First-principles data

tin monoxide (Pca2<sub>1</sub>) (uniaxial strain ε = -1.5% along [100]) was studied in HSE, where its calculated smallest direct gap equals 2.852 eV, its hole effective mass (harmonic mean over directions) equals 0.764 mₑ and its median of the energy distribution of optical transitions equals 5.023 eV. As measured, unstrained SnO (P4/nmm) has a smallest direct gap of 2.27 eV.
ScGaCl6 (C2) was studied in GGA-PBEsol (remark: doubtful: it includes the strain energy of another functional's geometry), where its formation energy per atom equals -1.7 eV atom⁻¹.
Within LDA, HfVS<sub>4</sub> (P-3m1) is found to have a calculated VBM–CBM gap of 0.0 eV.
Within r²SCAN, Na<sub>2</sub>SiS<sub>3</sub> (Cmc2<sub>1</sub>) (with the lattice vectors of Ag<sub>2</sub>SiS<sub>3</sub>) is found to have a calculated VBM–CBM gap of 3.4 eV.
CeAs<sub>5</sub> (P2<sub>1</sub>/m) (pressurized to 3 GPa) was studied in GGA-PBEsol, where its electronic density of states near the Fermi level (within about 0.4 eV) equals 1.561 states/eV per atom and its largest local magnetic moment (spin contribution) equals 0.271 Bohr magnetons.
Within MACE-MPA-0 (machine-learned potential), VRhCoPt (Pmmm) is found to have a frequency of the lowest Γ-point optical mode (negative values denote imaginary frequencies) of 123.3 cm-1.
barium lanthanum ruthenium oxide (Ba2LaRuO6) (P-1, No. 2) was studied in HSE, where its a-axis length equals 6.007 angstrom, its lattice parameter b equals 6.005 angstrom, its lattice parameter c equals 6.041 angstrom, its density ρ equals 6.539 g/cm³, its mean nearest-neighbor separation equals 2.149 angstrom and its shortest bond length from La to its first coordination sphere equals 2.348 angstrom.
Within HSE, Cs5AuO2Te (P4/mmm) is found to have a calculated VBM–CBM gap of 2.2 eV.
Within r²SCAN, CsRbLi2SSe (Amm2) is found to have a formation energy per atom of -1.2 eV atom⁻¹.
KCdInCl<sub>6</sub> (P312) (with the lattice vectors of RbCdInCl<sub>6</sub>) was studied in PET-MAD-S 1.6+D3(BJ) (machine-learned potential), where its arithmetic mean of the Voigt and Reuss shear moduli equals 6.79 GPa, its Young's modulus (Voigt–Reuss–Hill average) equals 17.46 GPa, its second-order elastic constant C<sub>11</sub> equals 33.75 GPa, its second-order elastic constant C<sub>12</sub> equals 15.95 GPa, its second-order elastic constant C<sub>13</sub> equals 7.80 GPa and its second-order elastic constant C<sub>33</sub> equals 12.19 GPa.
strontium digallide (P6/mmm) (under uniaxial strain of +4.5% in the [1-100] direction, other dimensions fixed) was studied in PBEsol+D3(BJ), where its electronic density of states near the Fermi level (within about 0.2 eV) equals 0.530 states/eV per atom, its average electron speed at the Fermi level equals 4.867 10⁵ m/s and its uniaxial stress σ (positive in tension) equals 4.969 GPa.
cubic perovskite sodium niobate (pressurized to 2 GPa) was studied in v2-sregTM (remark: doubtful), where its hole effective mass (harmonic mean over directions) equals 1.584 mₑ.
In<sub>3</sub>Al<sub>3</sub>As<sub>4</sub>Sb<sub>2</sub> (Cm) was studied in PET-OMAD-S (machine-learned potential), where its K<sub>0</sub> equals 54 GPa.
Within r²SCAN, La2FeCoO6 (R-3) is found to have a largest local magnetic moment (spin contribution) of 3.933 Bohr magnetons.
Ni<sub>5</sub>Cu<sub>7</sub> (P3m1) (+2.4% biaxial strain parallel to (0001)) was studied in GGA-PBEsol, where its electronic density of states near the Fermi level (within about 0.4 eV) equals 0.972 states/eV per atom, its spin polarization near the Fermi level equals -34.76 %, its largest local magnetic moment (spin contribution) equals 0.464 Bohr magnetons and its mean in-plane stress σ<sub>∥</sub> (positive = tensile) equals 7.979 GPa.
yttrium manganese tin germanide (YMn6Sn4Ge2) (P6/mmm, No. 191) was studied in GGA-PBE, where its largest local magnetic moment (spin contribution) equals 2.280 Bohr magnetons. Measurements on it find an ordered moment of 2.19 μB (hexagonal, Ge on 2c, single crystal, for Mn, 1.5 K, single-crystal neutron diffraction).
Within MACE-MPA-0 (machine-learned potential), In<sub>5</sub>BP<sub>2</sub>As<sub>4</sub> (P4mm) is found to have a frequency of the lowest Γ-point optical mode (negative values denote imaginary frequencies) of -513.4 cm-1.
Co<sub>4</sub>MgIn<sub>3</sub> (P4/mmm) was studied in PET-OMat-S (machine-learned potential), where its second-order elastic constant C<sub>44</sub> equals 78.64 GPa, its isotropic Poisson ratio (VRH) equals 0.285, its v<sub>L</sub> (polycrystal) equals 4.739 km/s, its transverse sound velocity v<sub>t</sub> of the polycrystalline aggregate equals 2.598 km/s and its Θ<sub>D</sub> (elastic) equals 350.4 K.
Within LDA, InTaF<sub>6</sub> (R-3) (remark: doubtful) is found to have a hole effective mass (harmonic mean over directions) of 1.173 mₑ.
K2NiF4-type dicalcium silicate was studied in MACE-MPA-0 (machine-learned potential), where its arithmetic mean of the Voigt and Reuss shear moduli equals 107.2 GPa, its Young's modulus (Voigt–Reuss–Hill average) equals 262.1 GPa, its second-order elastic constant C<sub>11</sub> equals 268.5 GPa, its second-order elastic constant C<sub>12</sub> equals 82.31 GPa, its second-order elastic constant C<sub>13</sub> equals 108.0 GPa and its second-order elastic constant C<sub>33</sub> equals 286.1 GPa. In experiments on Ca2SiO4 (phase not stated), the Young's modulus is 140 GPa.
Within BLYP, pentatungsten trisilicide (I4/mcm) (+1.6% biaxial strain parallel to (110)) is found to have an electronic density of states near the Fermi level (within about 0.4 eV) of 0.606 states/eV per atom.
Cd3HgS2Se2 (R3m) (+0.8% biaxial strain in the (11-20) plane) was studied in Stillinger-Weber (force field), where its average volume per atom equals 27 Å^3/atom.
ordered Hg<sub>0.75</sub>Zn<sub>0.25</sub>S<sub>0.5</sub>Se<sub>0.5</sub> (Cmm2) (uniaxial strain ε = -2% along [100]) was studied in r²SCAN, where its maximum distance from Zn to its first-shell neighbors equals 2.475 angstrom and its average lateral strain equals 0.675 %.
Within rVV10, C<sub>6</sub>H<sub>4</sub>ClNO<sub>2</sub> (P1) is found to have a calculated VBM–CBM gap of 3.1 eV.
Ge2ZrF8 (C2/m) was studied in r2SCAN+rVV10, where its calculated VBM–CBM gap equals 4.6 eV.
Within HSE06+D3(BJ), C<sub>18</sub>H<sub>4</sub>Cl<sub>4</sub>As<sub>4</sub>S<sub>4</sub> (P-1) (under uniaxial strain of +3% in the [001] direction, other dimensions fixed) (remark: doubtful) is found to have an electron effective mass of 3.12 mₑ.
Within HSE, Cs<sub>2</sub>SnClBr<sub>5</sub> (I4mm) is found to have a calculated smallest direct gap of 2.828 eV.
Within r²SCAN, BaAu<sub>5</sub> (P6/mmm) is found to have an electronic density of states near the Fermi level (within about 0.2 eV) of 0.458 states/eV per atom.
Mg4ZnS4Se (P1) was studied in r²SCAN, where its formation energy per atom equals -1.5 eV atom⁻¹.
K<sub>2</sub>TlPO<sub>4</sub> (Imm2) was studied in GGA-PBEsol, where its calculated smallest direct gap equals 3.734 eV.
Within OFR2, CdSnSSe (Pmm2) (pressurized to 2 GPa) is found to have an electronic density of states near the Fermi level (within about 0.2 eV) of 0.230 states/eV per atom.
silver hexafluoroantimonate (Fm-3m) was studied in SevenNet-l3i5 (machine-learned potential), where its formation energy per atom equals -2.1 eV atom⁻¹.